Calculated properties

CaZn2As2 (P-3m1) by rev-vdW-DF2 → calculated VBM–CBM gap 0.40 eV
SrCaMgTeO6 (Pc) by r2SCAN → calculated VBM–CBM gap 3.81 eV
Bi2SnTe4 (R-3m) by HSE06 → calculated VBM–CBM gap 0.79 eV
In4SnSe4 (Pa-3) by r2SCAN+rVV10 → calculated VBM–CBM gap 1.37 eV; vs expt.: band gap = 1.6 eV (powder, diffuse reflectance UV-visible spectroscopy)
sodium hydrosulfide (P2_1/m) by HSE06 → calculated VBM–CBM gap 4.49 eV
ZnTi5N6 (C2/m) by r2SCAN → calculated VBM–CBM gap 0.00 eV
ZnIn2SnAs4 (I-42m) by HSE06 → calculated VBM–CBM gap 0.49 eV
CuNbO3 (R3c) by HSEsol → calculated VBM–CBM gap 2.04 eV; vs expt.: CuNbO3 (phase not stated): band gap = 2.0 eV (approximate)
Sr15Cu8PdO24 (C2) by r2SCAN+U → calculated VBM–CBM gap 1.02 eV
CdZn4O5 (I-4m2) by DD-RSH-CAM with spin-orbit coupling → calculated VBM–CBM gap 2.90 eV
Ag2IF·H2O (P2_1) by r2SCAN+D4 → calculated VBM–CBM gap 1.55 eV
As2Te3O11 (P-1) by r2SCAN+rVV10 → calculated VBM–CBM gap 3.77 eV
CaPtSb (Pnma) by r2SCAN+rVV10 → calculated VBM–CBM gap 0.00 eV
AlGeO3 (P-31m) by r2SCAN → calculated VBM–CBM gap 4.02 eV
RbAgCO3 (Ibca) by HSE06 → calculated VBM–CBM gap 3.88 eV
Ca4PtZn3 (Pmm2) by r2SCAN → calculated VBM–CBM gap 0.00 eV
Ir2Ga (Pnma) by HSE06 → calculated VBM–CBM gap 0.00 eV
defect chalcopyrite CdAl2S4 (I-4) by HSE06 → calculated VBM–CBM gap 3.92 eV; vs expt.: band gap = 4.2 eV (tetragonal, approximate)
Ga2BiSb (I-42d) by r2SCAN → calculated VBM–CBM gap 0.00 eV
Sr2IrAl (R3m) by r2SCAN → calculated VBM–CBM gap 0.00 eV
CuBe2GaS4 (I-4) by HSE06 → calculated VBM–CBM gap 3.38 eV
VNi27Si26 (Pm-3m), spin polarisation off by r2SCAN → calculated VBM–CBM gap 0.00 eV
ZnHf6N4 (Cmcm) by HSE06 → calculated VBM–CBM gap 0.00 eV
sodium hexafluoroantimonate (Fm-3m) by HSE06 → calculated VBM–CBM gap 7.74 eV